Relaxed structures from a DFT study of Au on Cd's site in CdS (P63mc)

They can include metastable forms and reference structures, such as a clean host or a free molecule. Learned potentials proposed many of the starting structures, and made any amorphous part.

A periodic cell (AuCd23S24, charge +3), relaxed in DD-RSH-CAM with forces of up to 0.13 eV/Å left:
48
Lattice="8.2872 0 -6.7361 -4.1436 7.1769 -6.7361 4.1436 7.1769 6.7361" pbc="T T T"
Cd 1.906 8.268 -10.009
S 4.088 4.776 -7.615
S 6.149 8.327 -7.635
S 2.08 8.36 -7.557
Cd 8.211 9.523 -6.843
Cd 2.032 5.991 -6.733
Cd 6.081 5.974 -6.7
Cd 0.06 9.546 -6.686
Cd 4.134 9.545 -6.733
Cd 3.718 2.587 -6.609
Cd 6.177 12.716 -6.6
S 7.455 2.182 -5.975
S -2.144 5.928 -4.255
S 8.219 9.569 -4.279
S 4.127 2.383 -4.197
S 2.08 5.994 -4.217
S 6.142 5.977 -4.216
S -0.027 9.537 -4.187
S 4.12 9.568 -4.219
S 6.183 13.138 -4.188
S 8.223 2.413 -4.136
Cd -0.018 4.834 -3.544
Cd 8.223 4.949 -3.377
Cd -2.004 8.249 -3.404
Cd 2.073 8.371 -3.365
Cd 6.169 8.367 -3.428
Cd 8.259 11.92 -3.389
Cd 4.104 4.783 -3.349
Cd 4.111 11.918 -3.348
S -0.073 4.941 -0.956
S 2.192 1.055 -0.884
S 8.229 4.76 -0.879
S 6.207 8.283 -0.892
S -0.051 11.928 -0.913
S 4.092 4.721 -0.835
S 2.061 8.386 -0.812
S 4.136 11.95 -0.832
Au 0.796 2.849 -0.704
Cd 2.085 5.996 -0.06
Cd 4.171 9.556 -0.089
Cd 6.157 5.92 0.004
Cd 2.01 12.996 -0.01
S 2.051 5.941 2.485
S 6.205 5.918 2.508
S 4.205 9.581 2.499
Cd 2.067 8.394 2.669
Cd 4.131 4.759 3.295
Cd 6.219 8.273 3.284

A periodic cell (AuCd23S24, charge +2, net moment 1 μB), relaxed in DD-RSH-CAM:
48
Lattice="8.2872 0 -6.7361 -4.1436 7.1769 -6.7361 4.1436 7.1769 6.7361" pbc="T T T"
Cd 1.874 8.264 -9.948
S 6.145 8.355 -7.666
S 4.106 4.778 -7.599
S 2.092 8.376 -7.494
Cd 2.041 5.987 -6.733
Cd 6.129 5.989 -6.737
Cd 0.035 9.573 -6.693
Cd 4.155 9.583 -6.726
Cd 6.22 12.806 -6.572
Cd 3.908 2.578 -6.548
S 7.298 1.897 -6.035
S 8.205 9.571 -4.315
S 8.086 2.312 -4.189
S -2.159 5.923 -4.239
S 2.073 5.986 -4.213
S 6.138 5.979 -4.232
S -0.056 9.536 -4.178
S 4.119 9.558 -4.201
S 4.081 2.383 -4.117
S 6.15 13.116 -4.141
Cd -0.027 4.829 -3.503
Cd 8.2 4.838 -3.457
Cd -2.108 8.287 -3.461
Cd 2.046 8.364 -3.372
Cd 6.183 8.357 -3.411
Cd 8.248 11.909 -3.378
Cd 4.1 4.793 -3.33
Cd 4.07 11.91 -3.324
S -0.041 4.993 -0.967
S 2.228 1.065 -0.884
S 8.298 4.788 -0.918
S 6.321 8.336 -0.874
S -0.041 11.948 -0.915
S 4.166 4.766 -0.818
S 2.104 8.405 -0.813
S 4.127 11.961 -0.814
Au 0.77 2.846 -0.703
Cd -0.064 9.528 -0.153
Cd 2.104 5.983 -0.088
Cd 4.237 9.561 -0.097
Cd 6.237 5.954 -0.015
Cd 2.001 13.057 0.003
S 2.026 5.931 2.47
S 6.191 5.926 2.496
S 4.183 9.581 2.473
Cd 2.054 8.387 2.628
Cd 4.113 4.766 3.284
Cd 6.168 8.278 3.336

A periodic cell (AuCd23S24, net moment 1 μB), relaxed in DD-RSH-CAM with forces of up to 0.14 eV/Å left:
48
Lattice="8.2872 0 -6.7361 -4.1436 7.1769 -6.7361 4.1436 7.1769 6.7361" pbc="T T T"
Cd 4.145 4.799 -10.126
S 4.1 4.768 -7.585
S 6.194 8.333 -7.582
S 2.036 8.363 -7.581
Cd 6.19 5.935 -6.756
Cd 4.12 9.555 -6.76
Cd 2.032 5.96 -6.735
Au 7.878 2.239 -6.428
S 4.149 2.364 -4.21
S -2.04 5.948 -4.202
S 2.038 5.952 -4.186
S 6.198 5.979 -4.213
S 0.044 9.566 -4.225
S 4.15 9.579 -4.221
S 8.28 9.588 -4.246
S 6.239 13.204 -4.245
S 8.405 2.482 -4.136
Cd 6.265 1.239 -3.385
Cd 4.134 4.765 -3.388
Cd -1.982 8.335 -3.383
Cd 2.099 8.354 -3.38
Cd 6.224 8.379 -3.409
Cd 4.167 11.988 -3.416
Cd 2.067 1.191 -3.279
Cd -0.011 4.711 -3.311
Cd 8.292 4.886 -3.332
S 10.327 8.399 -0.993
S 6.204 8.343 -0.875
S -0.002 11.941 -0.857
S 4.125 11.937 -0.875
S 1.911 1.203 -0.761
S -0.097 4.579 -0.754
S 4.119 4.74 -0.85
S 8.281 4.797 -0.807
S 2.038 8.277 -0.837
Cd 10.385 6.007 -0.053
Cd 4.117 9.532 -0.072
Cd 4.044 2.328 -0.035
Cd 1.997 5.853 -0.029
Cd 6.17 5.963 -0.006
Cd -0.017 9.546 -0.049
Cd 8.254 9.553 -0.019
Cd 2.075 13.165 -0.028
S 2.088 5.975 2.504
S 6.224 6.001 2.528
S 4.195 9.56 2.461
Cd 2.104 8.399 3.197
Cd 4.166 4.779 3.342

A periodic cell (AuCd23S24, charge -1), relaxed in DD-RSH-CAM:
48
Lattice="8.2872 0 -6.7361 -4.1436 7.1769 -6.7361 4.1436 7.1769 6.7361" pbc="T T T"
Cd 4.202 4.799 -10.149
S 4.157 4.784 -7.612
S 6.248 8.337 -7.607
S 2.046 8.358 -7.625
Cd 6.316 5.91 -6.825
Cd 2.074 5.971 -6.795
Cd -2.049 6.055 -6.824
Cd 4.141 9.529 -6.846
Cd 6.241 13.129 -6.79
Au 7.622 1.982 -6.194
S -2.003 5.957 -4.263
S 2.108 5.979 -4.254
S 6.246 5.997 -4.264
S 0.08 9.577 -4.276
S 4.196 9.581 -4.292
S 8.343 9.589 -4.275
S 4.163 2.381 -4.241
S 6.26 13.153 -4.247
S 8.425 2.451 -4.049
Cd 6.284 1.221 -3.453
Cd 6.271 8.391 -3.453
Cd 4.188 4.78 -3.422
Cd 8.347 4.886 -3.413
Cd -1.944 8.332 -3.417
Cd 2.139 8.374 -3.441
Cd 4.173 11.97 -3.442
Cd 2.105 1.199 -3.299
Cd 0.051 4.778 -3.321
S 10.234 8.289 -0.992
S 4.164 4.774 -0.888
S 8.292 4.769 -0.87
S 2.088 8.339 -0.9
S 6.208 8.365 -0.918
S 0.03 11.951 -0.903
S 4.147 11.958 -0.907
S 1.948 1.244 -0.819
S 0.01 4.628 -0.84
Cd 4.058 2.343 -0.104
Cd 2.011 5.907 -0.113
Cd 6.219 5.98 -0.057
Cd 0.025 9.563 -0.079
Cd 4.147 9.564 -0.084
Cd 8.272 9.563 -0.044
S 2.135 6.026 2.448
S 4.244 9.602 2.432
S 6.252 6.008 2.481
Cd 2.187 8.43 3.233
Cd 4.179 4.792 3.289

A periodic cell (AuCd23S24, net moment 1 μB), relaxed in DD-RSH-CAM:
48
Lattice="8.2872 0 -6.7361 -4.1436 7.1769 -6.7361 4.1436 7.1769 6.7361" pbc="T T T"
S 4.121 4.775 -7.617
S 6.224 8.336 -7.62
S 2.078 8.367 -7.62
Cd 6.204 5.944 -6.784
Cd 2.053 5.969 -6.771
Cd 4.155 9.565 -6.795
Au 7.949 2.293 -6.5
S 4.185 2.369 -4.252
S 0.077 9.568 -4.261
S 4.181 9.583 -4.254
S 8.315 9.591 -4.277
S 6.274 13.215 -4.279
S 8.431 2.487 -4.186
S -2.012 5.953 -4.234
S 2.064 5.954 -4.22
S 6.225 5.981 -4.244
Cd 4.2 11.995 -3.454
Cd 6.303 1.251 -3.425
Cd 0.015 4.707 -3.355
Cd 4.157 4.765 -3.425
Cd 8.316 4.883 -3.36
Cd -1.957 8.344 -3.425
Cd 2.13 8.358 -3.411
Cd 6.255 8.382 -3.443
Cd 8.316 11.981 -3.423
Cd 2.115 1.185 -3.315
S 10.371 8.421 -1.013
S 4.142 4.738 -0.885
S 2.069 8.28 -0.869
S 6.234 8.342 -0.909
S 0.028 11.942 -0.887
S 4.152 11.936 -0.912
S 1.962 1.199 -0.803
S -0.073 4.586 -0.79
S 8.315 4.811 -0.835
Cd 4.083 2.324 -0.074
Cd 2.029 5.856 -0.053
Cd 10.421 6.024 -0.085
Cd 0.011 9.547 -0.078
Cd 4.152 9.534 -0.103
Cd 8.288 9.556 -0.059
Cd 2.105 13.165 -0.059
Cd 6.193 5.963 -0.041
S 4.233 9.555 2.432
S 2.116 5.978 2.477
S 6.25 5.997 2.492
Cd 2.139 8.402 3.178
Cd 4.194 4.778 3.313

A periodic cell (AuCd23S24, charge +3, net moment 2 μB), relaxed in DD-RSH-CAM with forces of up to 0.19 eV/Å left:
48
Lattice="8.2872 0 -6.7361 -4.1436 7.1769 -6.7361 4.1436 7.1769 6.7361" pbc="T T T"
Cd 1.754 8.198 -9.908
S 4.121 4.779 -7.619
S 6.152 8.382 -7.622
S 2.039 8.335 -7.486
Cd 2.052 5.952 -6.713
Cd 6.122 6.011 -6.746
Cd 4.098 9.534 -6.737
Cd 0.014 9.579 -6.694
Cd 3.726 2.587 -6.628
Cd 6.159 12.664 -6.602
S 7.464 1.971 -5.813
S -2.148 5.959 -4.263
S 6.152 5.961 -4.25
S 8.216 9.576 -4.288
S 4.112 2.395 -4.212
S 2.078 5.983 -4.203
S -0.006 9.574 -4.19
S 4.124 9.566 -4.228
S 6.18 13.128 -4.198
S 8.127 2.324 -3.995
Cd -0.03 4.826 -3.532
Cd 6.171 8.353 -3.454
Cd 8.26 5.034 -3.391
Cd -1.906 8.245 -3.362
Cd 2.076 8.366 -3.383
Cd 8.266 11.928 -3.393
Cd 4.108 4.784 -3.345
Cd 4.107 11.909 -3.348
S -0.067 4.969 -0.978
S 2.21 1.071 -0.923
S 8.22 4.739 -0.913
S 6.224 8.288 -0.919
S -0.035 11.968 -0.906
S 4.136 4.749 -0.842
S 2.063 8.393 -0.832
S 4.149 11.95 -0.839
Au 0.711 2.812 -0.658
Cd 2.091 5.984 -0.121
Cd -0.047 9.559 -0.114
Cd 4.176 9.552 -0.12
Cd 6.179 5.94 0.007
Cd 2.044 13.052 -0.027
S 2.08 5.942 2.44
S 6.224 5.943 2.505
S 4.187 9.592 2.452
Cd 2.063 8.396 2.628
Cd 4.154 4.789 3.306
Cd 6.188 8.309 3.276

A periodic cell (AuCd23S24, charge +3), relaxed in DD-RSH-CAM with forces of up to 0.14 eV/Å left:
48
Lattice="8.2872 0 -6.7361 -4.1436 7.1769 -6.7361 4.1436 7.1769 6.7361" pbc="T T T"
Cd 1.886 8.259 -9.989
S 4.088 4.784 -7.611
S 6.154 8.352 -7.616
S 2.067 8.351 -7.542
Cd 2.031 5.972 -6.712
Cd 6.068 6.007 -6.7
Cd 0.047 9.553 -6.676
Cd 4.115 9.56 -6.748
Cd 3.768 2.578 -6.616
Cd 6.17 12.719 -6.601
S 7.518 2.029 -5.972
S 8.22 9.579 -4.276
S 4.123 2.378 -4.193
S -2.143 5.943 -4.235
S 2.073 5.981 -4.197
S 6.133 5.979 -4.213
S -0.029 9.546 -4.18
S 4.11 9.567 -4.229
S 6.177 13.138 -4.187
S 8.243 2.398 -4.143
Cd -0.031 4.825 -3.528
Cd 8.22 4.932 -3.406
Cd -2.013 8.268 -3.382
Cd 2.068 8.369 -3.378
Cd 6.167 8.371 -3.441
Cd 8.254 11.934 -3.388
Cd 4.111 4.772 -3.348
Cd 4.106 11.911 -3.348
S 2.189 1.058 -0.891
S 8.223 4.769 -0.9
S -0.092 4.943 -0.939
S 6.232 8.289 -0.902
S -0.046 11.953 -0.913
S 4.096 4.722 -0.835
S 2.067 8.397 -0.82
S 4.126 11.955 -0.832
Au 0.796 2.853 -0.689
Cd 2.081 6.003 -0.086
Cd -0.062 9.552 -0.104
Cd 4.191 9.555 -0.102
Cd 6.16 5.928 0
Cd 2.015 13.009 0.011
S 2.049 5.93 2.465
S 6.206 5.918 2.506
S 4.2 9.58 2.489
Cd 2.063 8.384 2.649
Cd 4.132 4.77 3.298
Cd 6.208 8.277 3.271

A periodic cell (AuCd23S24, charge +1, net moment 2 μB), relaxed in HSE06:
48
Lattice="8.2872 0 -6.7361 -4.1436 7.1769 -6.7361 4.1436 7.1769 6.7361" pbc="T T T"
S 4.1 4.786 -7.564
S 2.078 8.383 -7.624
S 6.179 8.403 -7.63
Cd 6.254 13.154 -6.763
Cd 4.177 2.422 -6.7
Cd 2.036 5.995 -6.726
Cd 6.105 6.048 -6.723
Cd 8.274 9.525 -6.73
Cd 4.128 9.608 -6.739
S 8.294 2.437 -4.38
S 4.132 2.4 -4.17
S -2.078 5.96 -4.165
S 2.034 5.987 -4.182
S 6.172 6.011 -4.198
S 0.003 9.564 -4.237
S 4.142 9.572 -4.21
S 8.303 9.555 -4.185
S 6.219 13.162 -4.233
Cd 6.217 1.195 -3.429
Cd 4.114 4.805 -3.362
Cd 8.261 4.837 -3.424
Cd -2.063 8.374 -3.435
Cd 2.071 8.382 -3.364
Cd 0.012 11.942 -3.376
Cd 4.148 11.965 -3.383
Cd 8.265 11.95 -3.365
Cd -0.006 4.773 -3.319
Cd 6.213 8.398 -3.349
S 8.303 4.815 -0.884
S 2.017 1.089 -0.796
S 4.107 4.761 -0.826
S 2.075 8.344 -0.823
S 6.277 8.358 -0.816
S 10.504 8.456 -0.779
S -0.002 11.913 -0.84
S 4.153 11.926 -0.846
S -0.09 4.77 -0.727
Au 0.171 2.462 -0.123
Cd 4.13 2.36 -0.035
Cd 2.071 5.971 0.044
Cd 6.203 5.952 -0.022
Cd 4.174 9.534 -0.015
Cd 2.075 13.028 0.042
S 6.215 5.962 2.517
S 4.175 9.584 2.537
S 2.085 6.003 2.575
Cd 6.211 8.336 3.355
Cd 2.116 8.408 3.361

A periodic cell (AuCd23S24, charge +1, net moment 2 μB), relaxed in DD-RSH-CAM:
48
Lattice="8.2872 0 -6.7361 -4.1436 7.1769 -6.7361 4.1436 7.1769 6.7361" pbc="T T T"
S 4.098 4.789 -7.566
S 2.079 8.385 -7.622
S 6.175 8.409 -7.636
Cd 6.261 13.145 -6.754
Cd 4.167 2.434 -6.694
Cd 2.038 5.996 -6.724
Cd 6.096 6.058 -6.721
Cd 8.274 9.52 -6.731
Cd 4.126 9.608 -6.738
S 8.279 2.437 -4.395
S 4.129 2.402 -4.166
S -2.073 5.962 -4.164
S 2.028 5.989 -4.178
S 6.169 6.017 -4.194
S 0 9.564 -4.238
S 4.14 9.574 -4.208
S 8.306 9.554 -4.182
S 6.222 13.158 -4.228
Cd 6.203 1.187 -3.423
Cd 4.111 4.808 -3.362
Cd 8.261 4.849 -3.427
Cd -2.062 8.374 -3.441
Cd 2.066 8.382 -3.365
Cd 0.016 11.941 -3.373
Cd 8.273 11.949 -3.366
Cd 4.147 11.967 -3.383
Cd -0.008 4.77 -3.316
Cd 6.212 8.403 -3.349
S 8.31 4.817 -0.888
S 2.035 1.065 -0.799
S 4.107 4.758 -0.826
S 2.07 8.333 -0.822
S 6.282 8.358 -0.815
S 10.509 8.47 -0.765
S 0.001 11.907 -0.839
S 4.161 11.922 -0.848
S -0.111 4.772 -0.715
Au 0.192 2.461 -0.131
Cd 4.126 2.356 -0.036
Cd 6.203 5.95 -0.025
Cd 2.069 5.962 0.048
Cd 4.171 9.532 -0.028
Cd 2.081 13.018 0.044
S 6.215 5.961 2.513
S 4.179 9.589 2.527
S 2.09 6.008 2.582
Cd 6.207 8.335 3.353
Cd 2.126 8.414 3.353
